Calculated properties

cubic Al1 Cu2 Ti1 [Fm-3m, cubic], uniaxial strain ∥ [110]: +3%, transverse dimensions constant; HSE06 hybrid DFT; calculated energy gap: 0.0 eV
tetragonal Ca1 O2 Zn1 [P-4m2, tetragonal]; r2SCAN-L; ΔE_f: -2.2 eV/atom
trigonal Cu1 F6 Li1 Sr1 [P312, trigonal]; DFT (PBEsol); Voigt–Reuss–Hill shear modulus: 26.40 GPa; E_VRH: 69.05 GPa; elastic stiffness constant C11: 91.28 GPa; elastic stiffness constant C12: 40.61 GPa; elastic stiffness constant C13: 46.09 GPa; elastic stiffness constant C33: 91.06 GPa
triclinic Al2 Ga1 In5 O12 [P1, triclinic]; MACE-MPA-0 (machine-learned potential); volume: 12 A^3/atom
rhombohedral Ca1 I1 P1 Sr1 [R3m, rhombohedral]; DFT (PBEsol); electron effective mass m*: 0.43 m₀
FeGe2 [I4/mcm], +2.4% biaxial strain in the (110) plane; r2SCAN meta-GGA; cell parameter a: 5.975 Å; length of lattice vector c: 5.027 Å; volumetric mass density: 7.446 g/cc; average distance from each atom to its closest neighbor: 2.558 Å; minimum distance from Fe to its nearest neighbors: 2.513 Å; longest Fe–neighbour distance in the first coordination sphere: 2.607 Å [measured: unstrained FeGe2 (I4/mcm): a = 5.89, c = 4.936 Å (4.2 K, neutron powder diffraction); unstrained FeGe2 (tetragonal, I4/mcm): density 7.7 g/cm³]
TiMoZn4 [P4/mmm]; HSEsol+SOC; volume: 14 A^3/atom
Zn3Ga2 [P-3m1]; HSE06 hybrid DFT (remark: without LO-TO splitting); highest optical phonon frequency at Γ: 175 cm-1
monoclinic As1 Br4 I1 Sn4 [Cm, monoclinic]; DFT (PBEsol); Voigt–Reuss–Hill shear modulus: 9.03 GPa; E_VRH: 23.08 GPa; Γ-point frequency of the computational cell's topmost phonon branch: 158.0 cm-1; enthalpy of mixing ΔH_mix from the C2/m end members Sn4AsI5 and Sn4AsBr5: 0.909 meV atom⁻¹; Voigt-Reuss-Hill Poisson ratio ν_VRH: 0.278; aggregate compressional wave velocity V_P: 2.421 km s⁻¹
CsNaK4I6 [C2/m]; r2SCAN meta-GGA; B_0: 12 GPa
cubic In1 Nb1 O6 Sr2 [Fm-3m, cubic]; r2SCAN meta-GGA (remark: without LO-TO splitting); highest optical phonon frequency at Γ: 859 cm-1
tetragonal Au1 K5 O2 Se1 [P4/mmm, tetragonal]; DFT (PBEsol); volume: 28 A^3/atom
YPtAs [P63mc]; r2SCAN meta-GGA; volumetric mass density: 9.811 g/cc; average distance from each atom to its closest neighbor: 2.666 Å; cell parameter a: 4.267 Å; length of lattice vector c: 7.706 Å; ⟨d_NN⟩ (Pt site, 3-fold coordination): 2.475 Å
cubic Mo1 Nb1 Ta2 [F-43m, cubic], constrained to the NbW2Mo lattice; rSCAN (remark: doubtful); average band velocity magnitude at E_F: 6.436 10⁵ m/s
orthorhombic Mo1 Ni5 [Cmmm, orthorhombic], under 4 GPa; r2SCAN meta-GGA; volume: 11 A^3/atom
tetragonal Al1 Cu4 Ge1 Sc1 Ti1 [P4/mmm, tetragonal]; HSE06 hybrid DFT (remark: doubtful: it includes the strain energy of another functional's geometry); ΔE_f: -0.3 eV/atom